Task: estimate the DFT-PBEsol result for KBaF3 [Pm-3m].
Answer: volume 19.8 Å^3/atom

Q: What does DFT-PBE give for SnSi4C5 [R3m, no. 160] (biaxial ε∥ = +0.5%, (0001) plane)?
A: The calculated Eg (direct) is 2.657 eV.

Task: estimate the DFT-r2SCAN result for CaIn2Si2 [P4mm, no. 99] (+1.5% axial strain in the [001] direction) (remark: doubtful).
Answer: density of electronic states g(E) within roughly 0.2 eV on either side of the Fermi level 0.138 states/eV per atom

Q: What does DFT-r2SCAN give for BiAlO3 [R-3c, no. 167]?
A: The volume is 10.8 Å^3/atom.

Q: What does PET-OMat-S (machine-learned potential) give for InBAs2 [P-4m2, no. 115]?
A: The formation enthalpy is 0.19 eV atom⁻¹.

Task: estimate the AM05 result for trigonal kalsilite (KAlSiO4) (biaxial ε∥ = -1%, (0001) plane).
Answer: volume 14.4 Å^3/atom
In experiments on unstrained KAlSiO4 (P31c), the volume is 14.32 Å³/atom (diffraction).

Task: estimate the GFN1-xTB (tight binding) result for HfGeSi4N8 [Pm, no. 6] (+2.25% axial strain in the [010] direction).
Answer: energy difference ΔE with respect to the unstrained lattice 5.022 meV/atom and uniaxial normal stress (compression negative) 5.729 GPa

Q: What does DFT (LDA) give for TiNbSi4 [P21/m, no. 11]?
A: The density of electronic states g(E) within roughly 0.4 eV on either side of the Fermi level is 0.437 states/eV per atom.

Task: estimate the PET-OMAD-S (machine-learned potential) result for β-molybdenum monoboride [Cmcm, no. 63] (at 2.5 gigapascals).
Answer: volume 10.1 Å^3/atom
As measured, MoB (I41/amd) at ambient pressure has a volume of 10.23 Å³/atom (diffraction).

Task: estimate the HSEsol result for B2AsSb [R3m, no. 160] (+1% axial strain in the [0001] direction).
Answer: calculated band gap 1.20 eV

Task: estimate the DFT-PBEsol result for Cu4O2SeS [P2, no. 3] (biaxially strained by -2.25% in the (001) plane, cell otherwise fixed).
Answer: nearest-neighbor distance averaged over all atoms 2.013 Å, shortest S nearest-neighbour distance 2.246 Å and distance from sulfur to the furthest atom in its first coordination sphere 2.250 Å

Q: What does DFT-PBE give for LaPt2Si [R-3m]?
A: The density of electronic states g(E) within roughly 0.2 eV on either side of the Fermi level is 0.452 states/eV per atom and the mean Fermi velocity ⟨vF⟩ is 6.161 10⁵ m/s.

Task: estimate the DFT (LDA) result for Sc2InAl2N5 [R-3m].
Answer: electron effective mass m* 0.39 mₑ

Q: What does rVV10 give for Sn4Ge4Se7Te [Pm] (+3% uniaxial strain along [100], other dimensions held)?
A: The nearest-neighbor distance averaged over all atoms is 2.719 Å, the shortest Te nearest-neighbour distance is 2.826 Å and the distance from tellurium to the furthest atom in its first coordination sphere is 3.526 Å.

Task: estimate the PBE+D3(BJ) result for sodium monoxide (Na2O) [Pnma, no. 62] (+3% axial strain in the [100] direction) (remark: doubtful: it includes the strain energy of another functional's geometry).
Answer: energy difference ΔE with respect to the unstrained lattice 5.639 meV/atom

Task: estimate the PBE+D3(BJ) result for In2GaTe2S2 [Pm, no. 6] (+1% axial strain in the [100] direction).
Answer: volume 28.4 Å^3/atom

Q: What does PBE0@PBE give for sinoite (disilicon dinitride oxide)?
A: The calculated Eg (direct) is 7.359 eV.

Task: estimate the DFT-PBE result for In2GaSbAs2 [P3m1, no. 156].
Answer: bulk modulus 46 GPa

Task: estimate the DFT-PBEsol result for ZrTi3Si8 [Cm, no. 8].
Answer: formation enthalpy -0.67 eV atom⁻¹

Task: estimate the DFT-PBEsol result for CdHg2Te3 [Imm2, no. 44] (biaxial ε∥ = -2.4%, (001) plane).
Answer: unit-cell parameter a 4.500 Å, length of lattice vector b 13.48 Å, lattice parameter c 6.712 Å, crystal density 7.312 g/cm³, nearest-neighbor distance averaged over all atoms 2.802 Å and shortest Cd nearest-neighbour distance 2.799 Å

Task: estimate the DFT-PBEsol result for rock-salt ZnO [Fm-3m] (+2% uniaxial strain along [110], other dimensions held).
Answer: lowest ω_opt(Γ) (< 0 if imaginary) 200.1 cm-1

Q: What does DFT-PBEsol give for K3RbSeTe4 [Imm2, no. 44]?
A: The volume is 40.9 Å^3/atom.

Q: What does RPBE give for Sn3Ge5 [Pm, no. 6]?
A: The volume is 29.7 Å^3/atom.

Task: estimate the DFT-PBE result for L12 Pt3Mn.
Answer: lowest ω_opt(Γ) (< 0 if imaginary) 116.2 cm-1

Task: estimate the DFT-r2SCAN result for Ba2YCu3O8 [P4/mmm] (-2% biaxial strain in the (001) plane).
Answer: εzz (z normal to the (001) plane) 1.517 %

Task: estimate the DFT-PBEsol result for PdPb2 [I4/mcm, no. 140] (at 2 gigapascals).
Answer: unit-cell parameter a 6.825 Å, lattice parameter c 5.768 Å, crystal density 12.88 g/cm³, nearest-neighbor distance averaged over all atoms 2.919 Å, shortest Pd nearest-neighbour distance 2.884 Å and distance from palladium to the furthest atom in its first coordination sphere 2.936 Å
When PdPb2 (CuAl2 type (C16), I4/mcm) at ambient pressure is measured, a = 6.84, c = 5.82 Å.

Q: What does DFT-PBE give for rutile hafnium(IV) oxide (at 12 gigapascals)?
A: The volume is 12.1 Å^3/atom.
In experiments on HfO2 (P21/c) at ambient pressure, the volume is 11.53 Å³/atom (diffraction).

Q: What does DFT (LDA) give for MoAl2 [Fm-3m] (remark: doubtful)?
A: The formation enthalpy is 0.52 eV atom⁻¹.

Q: What does DFT-PBE give for ZrN [P63/mmc]?
A: The density of electronic states g(E) within roughly 0.2 eV on either side of the Fermi level is 0.274 states/eV per atom.

Q: What does DFT (LDA) give for HfTi3O8 [P2/m, no. 10]?
A: The volume is 10.6 Å^3/atom.

Task: estimate the SCAN result for NaNb4O5F [P4/mmm, no. 123] (remark: doubtful: it includes the strain energy of another functional's geometry).
Answer: formation enthalpy -2.54 eV atom⁻¹

Q: What does DFT-PBEsol give for BaSrHfTiO6 [P42/mmc]?
A: The unit-cell parameter a is 5.689 Å, the lattice parameter c is 8.111 Å, the crystal density is 6.924 g/cm³ and the nearest-neighbor distance averaged over all atoms is 2.154 Å.